B2 TiNi was studied in PBE, where its cell volume per atom equals 13.6 Å³/atom. Experiment gives TiNi (P21/m) a volume of 13.69 Å³/atom (diffraction).
Within r2SCAN, Bi2Mn4O9 in Pbam is found to have a max. atomic spin moment ms of 4.050 μB.
rhombohedral Cr3FeSi4 in R3 was studied in LAK (remark: doubtful), where its total magnetic moment per atom equals 0.74 μ_B/atom.
tetragonal Pb4FeRuTa2O12 in I4/mmm was studied in PBEsol, where its lattice parameter a equals 5.631 Å, its unit-cell edge length c equals 16.06 Å, its mass per unit volume equals 10.04 g/cm³, its average nearest-neighbor distance ⟨dNN⟩ equals 2.114 Å, its distance from lead to the closest atom in its first coordination shell equals 2.654 Å and its first-shell Pb bond distance (max.) equals 3.011 Å.
Within PBEsol, SnSi4 in R3m (remark: without LO-TO splitting) is found to have a highest optical phonon frequency at Γ of 478 cm^-1.
trigonal GeSi2 in P-3m1 (uniaxial [1-100] strain of +1.2%) was studied in PBEsol, where its harmonic mean of the directional hole effective masses equals 0.165 m0, its strain energy Es equals 1.356 meV/atom and its axial stress under uniaxial loading (tensile positive) equals 1.783 GPa.
Within MACE-MPA-0 (machine-learned potential), orthorhombic ordered SrHf0.5Ti0.5O3 in Amm2 is found to have a cell volume per atom of 13.4 Å³/atom.
hexagonal W3ReS8 in P-6m2 was studied in WC, where its total magnetic moment per atom equals 0.00 μ_B/atom.